SrNd₃N (Pm3̄m)
functional: HISS
maximum site-projected spin moment: 3.141 μ_B

Y2SH4 (R-3m)
functional: r2SCAN+SOC
formation energy per atom: -1.2 eV per atom

Ge₂STe (R3m), P = 4 GPa
functional: DFT (LDA)
average volume per atom: 21 Å³/atom

Al₆N₄PAs (P3m1)
functional: DFT-r2SCAN
remark: doubtful: the result may have an error that comes from the set-up or the analysis
Al-site bond distance averaged over the first neighbor shell: 2.031 Å

Ba4Pd2CuAuP4 (Imm2)
functional: DFT-PBEsol
K0: 72 GPa

Zn₄STe₃ (Pmm2)
functional: DFT-r2SCAN
formation energy per atom: -0.6 eV per atom

ScBiSbInO₆ (R3)
functional: DFT-r2SCAN
K0: 48 GPa

LaNa₂AgI₆ (R3)
functional: DFT-PBEsol
lowest optical-branch frequency at the BZ center (negative for an imaginary mode): 30.32 cm⁻¹
average ε∞: 4.546
n∞ (orientational average): 2.132
birefringence (ne − no): 0.033

ScCrCu₂O₄ (C2/m)
functional: DFT-r2SCAN
calculated electronic band gap: 2.1 eV

AgPtTi (P4/nmm)
functional: DFT-HSE06
formation energy per atom: -0.6 eV per atom

Zn₃Cd₃S₂Te₄ (Cm), biaxial ε∥ = +1.5%, (001) plane
functional: DFT-r2SCAN
remark: without LO-TO splitting
maximum zone-center phonon frequency (no LO-TO splitting): 269 cm⁻¹

BaMn2Sb2 (I4/mmm), +1% uniaxial strain along [100]
functional: DFT-PBEsol
remark: not the ground state
DOS near EF (about ±0.2 eV): 0.874 states/eV per atom
spin polarisation near the Fermi level: -41.78 %
maximum site-projected spin moment: 3.463 μ_B
total energy per atom referenced to zero strain: 0.420 meV atom⁻¹
uniaxial stress σ (positive in tension): 0.535 GPa
lab value: BaMn2Sb2 (I4/mmm): ordered moment = 3.83 μB (for Mn, at 6 K, by neutron diffraction, on a single crystal)

CuInS2 (R3m)
functional: DFT-r2SCAN
GH: 23.61 GPa
Hill-averaged Young's modulus: 63.44 GPa
relative total energy (I4̄2d phase taken as zero): 72.61 meV atom⁻¹
polycrystalline Poisson's ratio ν (Hill average): 0.344
polycrystalline longitudinal elastic wave velocity vl: 4.570 km s⁻¹
aggregate shear-wave velocity VS: 2.232 km s⁻¹

B₆N₂P₂SbAs (P1)
functional: PET-MAD-S 1.6 (machine-learned potential)
formation energy per atom: -0.2 eV per atom

β-SrHN
functional: DFT-r2SCAN
remark: without LO-TO splitting
maximum zone-center phonon frequency (no LO-TO splitting): 3325 cm⁻¹

AlAgSc (P6̄m2)
functional: DFT-PBEsol
remark: doubtful
intrinsic resistivity at 300 K: 32 micro-ohm cm

AlNiSc₂ (Pmm2)
functional: DFT-HSE06
formation energy per atom: -0.5 eV per atom

ZnAgAu₂ (P4/mmm), P = 4 GPa
functional: DFT-r2SCAN
unit-cell parameter a: 2.947 Å
length of lattice vector c: 7.388 Å
ρ: 14.68 g/cm³
average nearest-neighbour interatomic distance: 2.734 Å
minimum first-shell distance around Au: 2.682 Å
longest Au bond length in the first coordination shell: 2.947 Å

delta-Ni₃Nb, biaxial ε∥ = +1.6%, (010) plane
functional: MS-PBEl
calculated electronic band gap: 0.0 eV

LiZrHf₂N (P4/mmm)
functional: r2SCAN-L
formation energy per atom: -0.6 eV per atom

Au₂PtMg₃ (P4/mmm)
functional: MACE-MPA-0 (machine-learned potential)
elastic modulus C44: 53.99 GPa
polycrystalline Poisson's ratio ν (Hill average): 0.367

SnAg (Cmcm)
functional: DFT-r2SCAN
DOS near EF (about ±0.2 eV): 0.360 states/eV per atom
mean magnitude of the group velocity on the Fermi surface: 10.42 10⁵ m/s
orientationally averaged unscreened plasma frequency: 7.566 eV
⟨ρλ⟩ (orientational average): 10.49 10⁻¹⁶ Ω m²

Zn₂Hg₂Se₃Te (C2)
functional: DFT-HSE06
Γ-point frequency of the computational cell's topmost phonon branch: 206.5 cm⁻¹

Ag2CO3 (P21/m), at 5 GPa
functional: DFT-HSE06
calculated electronic band gap: 2.0 eV
lab value: Ag2CO3 (P21/m): optical gap = 2.36 eV (from a Tauc plot for an indirect gap, at an unstated temperature, by diffuse reflectance, on a powder)

SnAu₂Ba₂ (Immm)
functional: AM05
DOS near EF (about ±0.2 eV): 0.345 states/eV per atom

In₂GeTe (I4̄2d)
functional: DFT-r2SCAN
calculated electronic band gap: 0.2 eV

CsRbHCl (R3m), -0.8% biaxial strain in the (0001) plane
functional: DFT-r2SCAN
remark: without LO-TO splitting
maximum zone-center phonon frequency (no LO-TO splitting): 566 cm⁻¹

AgPd₇ (Fm3̄m)
functional: PBEsol+DMFT
highest long-lived on-site d-electron moment in the paramagnetic (PM) phase: 0.128 μ_B
max. instantaneous d moment: 0.722 μ_B
quasiparticle mass renormalization: 1.257

Ga₂BaTe₄ (P4/nbm)
functional: DFT-r2SCAN
remark: without LO-TO splitting
maximum zone-center phonon frequency (no LO-TO splitting): 234 cm⁻¹

Tl₂AlIr₃Mn₃Ta₃ (Imm2)
functional: DFT-PBEsol
average volume per atom: 15 Å³/atom

W₃Ti₂C₂N₃ (P3m1)
functional: DFT-r2SCAN
formation energy per atom: -0.7 eV per atom

GeBr₂ (germanium dibromide) (P2₁2₁2₁)
functional: rVV10
calculated lowest direct bandgap: 1.868 eV